HfSe3, two-dimensional (2D) nanosheet by HSE06 => computed energy gap 0.84 eV
L10 NiFe in P4/mmm, (110) face, 5.2 Å film by RPBE => computed energy gap 0.00 eV
ZnHgSeTe in R3m, (11-20) face, 4.4 Å film by PBE => computed energy gap 1.72 eV
SnSiGe2 in I-42d, (110) face, 6.3 Å film, hydrogen-capped by HSE06@PBE => computed energy gap 1.96 eV
rhombohedral Sb2Se3 in R-3m, two-dimensional (2D) nanosheet, 2 layers by PBE+D3(BJ) => computed energy gap 0.27 eV [measured: bulk Sb2Se3 (Pnma): band gap = 1.2 eV (300 K)]
BaCP2 in R-3m, (10-10) face, 6.0 Å film by HSE06@PBE => computed energy gap 0.45 eV
rhombohedral LiNbO3 in R3c by HSE06@PBE => computed energy gap 5.52 eV [measured: band gap = 4.0 eV (approximate)]
AgO in P4_2/mmc, (101) face, 8.3 Å film by PBE => computed energy gap 0.00 eV [measured: bulk AgO (P21/c): band gap = 1.0 eV (lower end of a quoted experimental range)]